Within GGA-PBEsol, triclinic CsHSe (P-1, triclinic) is found to have a volume of 32.4 Å³/atom.
trigonal Al2MgSrGe2 (P-3m1, trigonal) was studied in GGA-PBEsol, where its volume equals 21.0 Å³/atom.
orthorhombic PdTi5 (Cmmm, orthorhombic) (+2% uniaxial strain parallel to [100]) was studied in MEAM (force field), where its volume equals 16.8 Å³/atom.
rhombohedral TaSe2 (R-3m, rhombohedral) (under biaxial strain of +1% in the (0001) plane) was studied in rVV10, where its volume equals 23.5 Å³/atom. In experiments on unstrained TaSe2 (P63/mmc), the volume is 21.58 Å³/atom (diffraction).
Within HSE06, MgZnO2 (P4/mmm) is found to have a volume of 9.5 Å³/atom.
InGa2B2As5 (R3m) was studied in GGA-PBEsol, where its volume equals 19.9 Å³/atom.
monoclinic ordered CuAlS0.5Se1.5 (C2, monoclinic) was studied in rVV10+U, where its volume equals 21.9 Å³/atom.
Within optB88-vdW, β-cristobalite SiO2 (I-42d, tetragonal) (-2% uniaxial strain parallel to [110]) is found to have a volume of 13.3 Å³/atom. As measured, unstrained SiO2 (P3121) has a volume of 12.58 Å³/atom (diffraction).
zinc-blende CdS (F-43m) (+1% uniaxial strain along [001]) was studied in PET-OMAD-S (machine-learned potential), where its volume equals 24.8 Å³/atom. Measurements on unstrained CdS (F-43m) find a volume of 24.81 Å³/atom (diffraction).
Within SevenNet-0 (machine-learned potential), tetragonal PtMn3As (P-4m2, tetragonal) is found to have a volume of 17.8 Å³/atom.
Within r²SCAN, rhombohedral Ir2V3Nb3 (R32, rhombohedral) is found to have a volume of 15.3 Å³/atom.
hexagonal Tl3BO3 (P63/m, hexagonal) was studied in GGA-PBEsol, where its volume equals 19.5 Å³/atom. Experiment gives it a volume of 20.09 Å³/atom (diffraction).
tetragonal RuNbVTa (P4mm, tetragonal) was studied in mBEEF, where its volume equals 15.4 Å³/atom.
Within PET-MAD-S 1.6 (machine-learned potential), PtAs2 (Pa-3) is found to have a volume of 18.2 Å³/atom. In the lab, it shows a volume of 17.70 Å³/atom (diffraction).
Within r²SCAN, tetragonal ordered ZnIn0.5Ga0.5 (P4/mmm, tetragonal) is found to have a volume of 18.1 Å³/atom.
Within HSE06, tetragonal Cd4SnSe5 (I-4, tetragonal) is found to have a volume of 30.7 Å³/atom.
Within WC, monoclinic Zn2CdPBr3 (Pm, monoclinic) is found to have a volume of 27.2 Å³/atom.
LiTaPtCd (F-43m) was studied in rSCAN, where its volume equals 15.8 Å³/atom.
Within LDA, trigonal In2Ga4PBi5 (P3m1, trigonal) is found to have a volume of 30.4 Å³/atom.
Within r2SCAN+rVV10, CoPdAg2In (P3m1) (+1.6% biaxial strain in the (0001) plane) is found to have a volume of 18.2 Å³/atom.
Within LDA, monoclinic ZrMgNa2Te4 (P2/m, monoclinic) is found to have a volume of 27.3 Å³/atom.
Within r2SCAN+SOC, orthorhombic PdSr3Ba2 (Immm, orthorhombic) (under biaxial strain of -2.4% in the (001) plane) is found to have a volume of 49.5 Å³/atom.
Within GGA-PBEsol, rhombohedral Zn4SnSSe4 (R3m, rhombohedral) is found to have a volume of 23.8 Å³/atom.
Within PBEsol+D3, tetragonal PbBaF4 (P4/mmm, tetragonal) is found to have a volume of 18.1 Å³/atom.